{"compound": "Tl", "space_group": "P63/mmc", "method": "revPBE", "density of states N(E) averaged over approximately E_F ± 0.2 eV [states/eV per atom]": 0.502, "mean magnitude of the group velocity on the Fermi surface [10⁵ m/s]": 9.850, "Hill shear modulus [GPa]": 4.66, "VRH-averaged elastic modulus E [GPa]": 13.02, "elastic tensor component C11 [GPa]": 24.12, "elastic tensor component C12 [GPa]": 19.94, "experimental value": "shear modulus = 2.71 GPa, Young's modulus = 8 GPa (hcp), C11 = 40.8 GPa (single crystal, 300 K, ultrasonic pulse-echo), C12 = 36.6 GPa (α-Tl, hcp)"}
{"compound": "tetragonal ordered PbSe0.25S0.25Te0.5", "space_group": "P4/mmm", "system": "+4.5% shear deformation between [001] and [110]", "method": "r²SCAN0", "calculated bandgap [eV]": 0.88}
{"compound": "zinc-blende BeS", "space_group": "F-43m", "method": "DFT-PBE", "atomic volume [Å^3/atom]": 14.5}
{"compound": "cubic LaAlO3", "space_group": "Pm-3m", "system": "on the lattice of YAlO3", "method": "DFT-PBE", "remark": "without LO-TO splitting", "maximum zone-center phonon frequency (no LO-TO splitting) [cm^-1]": 748}
{"compound": "TiTaC2", "space_group": "R3m", "method": "DFT-PBE", "density of states N(E) averaged over approximately E_F ± 0.2 eV [states/eV per atom]": 0.360, "mean magnitude of the group velocity on the Fermi surface [10⁵ m/s]": 4.839}
{"compound": "orthorhombic HfReS2Te2", "space_group": "Imm2", "system": "ε_biax = +2% in the (001) plane", "method": "DFT-PBE", "atomic volume [Å^3/atom]": 25.5}
{"compound": "tetragonal Ba2NbO6Sc", "space_group": "P4/mmm", "system": "+1% [110] uniaxial strain", "method": "DFT-PBEsol", "atomic volume [Å^3/atom]": 13.9}
{"compound": "rhombohedral AgCuNi4Sn2", "space_group": "R-3m", "method": "DFT-PBEsol", "density of states N(E) averaged over approximately E_F ± 0.2 eV [states/eV per atom]": 0.522}